DFT results

According to PBEsol, CTa2(001) (space group Pbcn) (8.1 Å slab) has a calculated E_gap of 0.00 eV. Experiment gives bulk CTa2 (hexagonal L'3 type, P63/mmc) a band gap of 0 eV (a metal, no gap). At the r2SCAN level, B_C (site 4 of 6) in C2MoSi (space group P3m1) (substitution level 1/24) shows an electronic density of states near the Fermi level (within about 0.4 eV) of 0.421 states/eV per atom. At the MACE-MPA-0 (machine-learned potential) level, CoHfNiSi2(100) (space group I-4m2) (5.6 Å slab) shows a surface energy of 2.20 J m-2. According to SevenNet-l3i5 (machine-learned potential), Nb substituting for Ti in C54 TiSi2 (space group Fddd) (1 in 12) has a substitution energy E_sub of 0.09 eV. According to r2SCAN, InN2Y (space group P4/mmm) has a maximum zone-centre phonon frequency ω_max of the modelled cell of 481.2 cm⁻¹ and an energy of mixing ΔE_mix (reference states: YN and InN, both in space group Fm-3m) of 39.44 meV per atom. According to PBE, Pb_Al in AlGaO3 (space group R32) (substitution level 1/8) has a substitution energy E_sub of 7.53 eV. According to PBEsol, zincblende InP has a calculated largest energy gap near the Fermi level of 0.569 eV and a calculated electronic gap between occupied and empty levels of 0.569 eV. When it is measured, the band gap is 1.35 eV (sphalerite, at Γ). At the PBE level, B2FeTi(100) (space group Pmn21) (7.5 Å slab) (remark: not the ground state) shows a mean distance to the closest neighbouring atom of 1.974 Å, a z_max − z_min of the slab's atomic positions of 6.242 Å and a minimum nearest-neighbour distance of 1.768 Å. At the PBEsol level, grattarolaite (Fe3O7P) (remark: not the ground state) shows a highest spin moment of any atom of 4.045 μ_B. Experimentally, it has an ordered moment of 4.3 μB (rhombohedral, non-centrosymmetric, powder, for Fe). At the PBEsol level, C3MoNbW (space group Amm2) shows an electronic density of states near the Fermi level (within about 0.2 eV) of 0.484 states/eV per atom. At the r2SCAN level, Nb_Mo^× in MoN4Nb2Ti (space group P3m1) (32-atom supercell) shows an electronic density of states near the Fermi level (within about 0.4 eV) of 0.389 states/eV per atom. At the SCAN level, N6Nb2Ti3Zr (space group P4/mmm) shows an electronic density of states near the Fermi level (within about 0.4 eV) of 0.425 states/eV per atom.